DFT results

MgZnAl₂ (space group Cmcm)
functional: r2SCAN
compression modulus: 71 GPa

CdGa₂Se₄ (space group I4/m)
functional: r²SCAN+rVV10
compression modulus: 27 GPa
experiment: CdGa2Se4 (I-4): bulk modulus 41.5 GPa (experimental value quoted from Grzechnik et al.)

trirutile-type NiSb₂O₆
functional: r²SCAN+U
compression modulus: 202 GPa

CuV₂Te₄ (space group C2/m)
functional: r2SCAN
compression modulus: 56 GPa

chalcopyrite AgAlS2 (space group I-42d)
functional: r2SCAN
compression modulus: 70 GPa

La₃Pd₄Ge₄ (space group Immm)
functional: r2SCAN
compression modulus: 101 GPa

BaNiO₃ (space group Pm-3m)
functional: r2SCAN
compression modulus: 139 GPa

PrAuSn (space group P63mc)
functional: r2SCAN
compression modulus: 80 GPa

Cu₂CdSnTe₂Se₂ (space group C2)
functional: r²SCAN+rVV10
compression modulus: 57 GPa

AgBe₂GaS₄ (space group I-42m)
functional: r2SCAN
compression modulus: 84 GPa

AlB2-type CrB₂
functional: r2SCAN
compression modulus: 227 GPa
experiment: bulk modulus 240.2 GPa (single crystal, 300 K, rectangular parallelepiped resonance)

PrFe₄B₄ (space group P4₂/n)
functional: r2SCAN
compression modulus: 156 GPa

Ba₂AuIn₅ (space group Amm2)
functional: r2SCAN
compression modulus: 37 GPa

Fe3Ni6Zn (space group P21/m)
functional: r2SCAN
compression modulus: 190 GPa

MgCoO₂ (space group P4/mmm)
functional: r²SCAN+U
compression modulus: 180 GPa

MgCdTeS (space group P3m1)
functional: r²SCAN+rVV10
compression modulus: 47 GPa

AgCdGaTe₃ (space group I-42d)
functional: r2SCAN
compression modulus: 44 GPa

Ho₃Ni₆In₂ (space group Im-3m)
functional: r2SCAN
compression modulus: 100 GPa

Hf₂Ni₂Rh₄B (space group I4/mmm)
functional: r2SCAN
compression modulus: 231 GPa

MgAuZn (space group Cmcm)
functional: r2SCAN
compression modulus: 85 GPa

hexagonal BaCoO₃
functional: r2SCAN
compression modulus: 101 GPa

ScNb₃C₄ (space group C2/m)
functional: r2SCAN
compression modulus: 276 GPa

ilmenite-type NiMnO₃
functional: r²SCAN+U
compression modulus: 206 GPa

Ni₄SnGeO₈ (space group Immm)
functional: r²SCAN+U
compression modulus: 146 GPa